compound	space group	case	theory	remark	result	experiment
K2HgSiSe4	I-42m	-	r²SCAN	-	theoretical band gap 2.22 eV	-
ScAuGe	F-43m	under uniaxial strain of +1.6% in the [111] direction, other dimensions fixed	evGW0@r²SCAN	-	theoretical smallest direct gap 0.812 eV	-
Heusler Co2MnSb	-	-	CHGNet 0.3.0 (machine-learned potential)	-	lowest optical phonon at the zone centre (negative if imaginary) 75.78 cm⁻¹	-
Cu3In	P63/mmc	-	HISS+SOC	-	theoretical band gap 0.00 eV	-
BaAgAsSe3	P21/m	-	HSE	doubtful: it includes the strain energy of another functional's geometry	formation energy -0.81 eV per atom	-
GeSiC2	P-6m2	ε_[1-100] = +1.5%, uniaxial	PET-OMAD-S+D3(BJ) (machine-learned potential)	-	mean lattice thermal conductivity at 300 K 39.58 W/(m K); lattice thermal conductivity across the c axis at 300 K 58.36 W/(m K); lattice thermal conductivity along the c axis at 300 K 2.029 W/(m K); mean lattice thermal conductivity at 300 K with a single isotope of each element 41.77 W/(m K)	-
In4Se5S	Pm	-	TPSS	-	electron effective mass 0.15 electron masses	-
tetrataenite (NiFe)	-	under biaxial strain of +0.5% in the (110) plane	PBEsol+DMFT	-	largest lasting moment of a d shell in the paramagnet 2.234 μB; largest instantaneous moment of a d shell 2.586 μB	-
InAl5As3P3	P3m1	under biaxial strain of -1% in the (0001) plane	GGA-PBEsol	-	energy relative to the unstrained cell 2.306 meV/atom; mean in-plane stress, positive in tension -1.671 GPa	-
Pb4HgS2Se3	R3m	-	r²SCAN+rVV10	-	theoretical band gap 0.91 eV	-
HfTi2SiC4	P3m1	under biaxial strain of +1.6% in the (0001) plane	GGA-PBEsol	without LO-TO splitting	highest zone-center phonon 792 cm⁻¹	-
Gd3GaO	Pm-3m	ε_[001] = -3.6%, uniaxial	HSE	not the ground state	density of states within about 0.2 eV of the Fermi level 0.402 states/eV per atom; spin polarisation near the Fermi level 35.40 %; largest spin moment on one atom 7.185 μB; energy relative to the unstrained cell 9.099 meV/atom; uniaxial stress, positive in tension -3.523 GPa	-
LaZnAsN	R3m	-	MACE-MPA-0 (machine-learned potential)	doubtful: it relaxed to a cell whose proportions differ from the given one's by over 8%	bulk modulus 60 GPa	-
WMoSi2	P-6m2	-	HSE	-	theoretical band gap 0.00 eV	-
Ge6SiC	R3m	+0.5% uniaxial strain along [0001]	r²SCAN	-	lattice constant a 3.818 Å; lattice constant c 37.59 Å; density 4.995 g/cm³; mean distance to the nearest neighbour 2.248 Å; shortest distance from Si to its first shell of neighbours 1.892 Å; longest distance from Si to its first shell of neighbours 1.892 Å	-
hexagonal MnCoGe	P63/mmc	-1.5% uniaxial strain along [11-20]	r²SCAN	without LO-TO splitting	highest zone-center phonon 299 cm⁻¹	-
TaTi2AlB8	P6/mmm	-	MS2	-	theoretical band gap 0.00 eV	-
elpasolite K2LiScF6	-	-	r²SCAN	-	density 3.042 g/cm³; mean distance to the nearest neighbour 2.189 Å; lattice constant a 8.107 Å; mean distance from the Sc site to its 6 nearest neighbours 2.017 Å	-
Ba2CdAl2O6	C2/m	-	r²SCAN+D3(BJ)-ATM	-	static dielectric constant 17.8	-
A15 Mo3Si	Pm-3n	-	TM	-	volume 14.5 Å³ per atom	volume 14.61 Å³/atom (diffraction)
Pb4S3Te	Cmmm	-	DFT-LDA	-	theoretical band gap 0.00 eV	-
TlMgBiBr6	P312	-	GGA-PBEsol	without LO-TO splitting	highest zone-center phonon 233 cm⁻¹	-
MnCoZn4	P4/mmm	-	GGA-PBEsol	-	density 8.271 g/cm³; mean distance to the nearest neighbour 2.508 Å; lattice constant a 2.753 Å; lattice constant c 9.942 Å; mean distance from the Co site to its 12 nearest neighbours 2.548 Å	-
CsLuTeSe	R3m	-	GGA-PBEsol	-	bulk modulus 35 GPa	-
CuZn2Ge	Pmm2	-	DFT-LDA	-	volume 14.1 Å³ per atom	-
Ca2LaTaO6	R-3	biaxially strained by +1.6% in the (0001) plane, cell otherwise fixed	r²SCAN	without LO-TO splitting	highest zone-center phonon 738 cm⁻¹	-
ZrTiSe4Br4	C2	keeping the ZrTiS4Br4 lattice	r²SCAN+D3(BJ)	-	lowest optical phonon at the zone centre (negative if imaginary) 60.86 cm⁻¹	-
BaMoF6	R-3m	-	GGA-PBEsol	doubtful: the cell is unstable against strain in DFT	elastic constant C11 76.98 GPa; elastic constant C12 56.18 GPa; elastic constant C13 33.75 GPa; elastic constant C33 96.39 GPa; elastic constant C44 -11.94 GPa	-
SrHfV2O8	C2/m	ε_[001] = +0.75%, uniaxial	GGA-PBEsol	-	theoretical smallest direct gap 3.136 eV	-
Cs2Ca2SbAs	P4mm	-	GGA-PBEsol	-	static dielectric constant 12.1	-
TaNi2Si2	I4/mmm	-	N12	-	volume 12.7 Å³ per atom	-
LaLuO3	Pmn21	-	r²SCAN	-	theoretical band gap 2.94 eV	LaLuO3 (perovskite, Pnma): optical gap 5.6 eV